First-principles data

HfZrTi2O8 (space group I-4m2) by PBEsol => lattice constant a 6.764 Å, lattice constant c 6.341 Å, density 5.650 g/cm³, mean distance to the nearest neighbour 1.848 Å
Pb2MoO5 (space group C2/m), -1% uniaxial strain along [010] by r²SCAN => lattice constant a 14.30 Å, lattice constant b 5.763 Å, lattice constant c 7.366 Å, density 7.038 g/cm³, mean distance to the nearest neighbour 1.974 Å, shortest distance from O to its first shell of neighbours 1.766 Å; vs expt.: Pb2MoO5 (C2/m): a = 14.222, b = 5.785, c = 7.326 Å (single crystal, single-crystal X-ray diffraction, on the paper's own axes); unstrained Pb2MoO5 (C2/m): density 7.1 g/cm³ (single crystal)
monoclinic ordered SrGa1.5Al2.5 (space group P2, No. 3), at 3 GPa by PBEsol => lattice constant a 6.105 Å, lattice constant b 6.124 Å, lattice constant c 6.222 Å, density 4.230 g/cm³, mean distance to the nearest neighbour 2.700 Å, shortest distance from Sr to its first shell of neighbours 3.254 Å
clinopyroxene NaTiSi2O6 by PBE => lattice constant a 9.932 Å, lattice constant b 8.833 Å, lattice constant c 5.311 Å, density 3.310 g/cm³, mean distance to the nearest neighbour 1.746 Å, β of the conventional cell 106.2 °; vs expt.: a = 9.692, b = 8.874, c = 5.301 Å (single crystal, single-crystal X-ray diffraction, on the paper's own axes)
tetragonal MnFePtNi (space group P4mm, No. 99), -2.4% (110) biaxial strain by PBEsol => lattice constant a 2.689 Å, lattice constant c 6.818 Å, density 12.29 g/cm³, mean distance to the nearest neighbour 2.465 Å, shortest distance from Ni to its first shell of neighbours 2.413 Å, longest distance from Ni to its first shell of neighbours 2.689 Å
In7P2As5 (space group R3m) by PBE => lattice constant a 4.330 Å, lattice constant c 74.23 Å, density 5.126 g/cm³, mean distance to the nearest neighbour 2.636 Å
orthorhombic disilicon dinitride oxide (space group Cmc21, No. 36), -1.2% (010) biaxial strain by PBEsol => lattice constant a 8.824 Å, lattice constant b 5.551 Å, lattice constant c 4.809 Å, density 2.825 g/cm³, mean distance to the nearest neighbour 1.664 Å, shortest distance from O to its first shell of neighbours 1.628 Å; vs expt.: Si2N2O (Cmc21): a = 8.872, b = 5.492, c = 4.849 Å (diffraction, on the paper's own axes); unstrained Si2N2O (sinoite, Cmc21): density 2.84 g/cm³ (calculated density)
orthorhombic Ge2SiC (space group Pmm2, No. 25) by PBEsol => lattice constant a 3.535 Å, lattice constant b 3.606 Å, lattice constant c 15.60 Å, density 4.644 g/cm³, mean distance to the nearest neighbour 2.157 Å, shortest distance from Si to its first shell of neighbours 2.304 Å